| crystal | symmetry | functional | remark | result | measured |
|---|---|---|---|---|---|
| InLaMgO$_{4}$ | I4mm, tetragonal | r2SCAN | doubtful | orientationally averaged effective hole mass (harmonic average) 2.150 mₑ | - |
| SiGe | P$\bar{6}$m2, hexagonal | Tersoff (force field) | without LO-TO splitting | top zone-centre optical mode 507 cm^-1 | Si0.5Ge0.5 (diamond-type random alloy, Fd-3m): highest zone-centre phonon 490 cm⁻¹ (film, 300 K, Raman scattering) |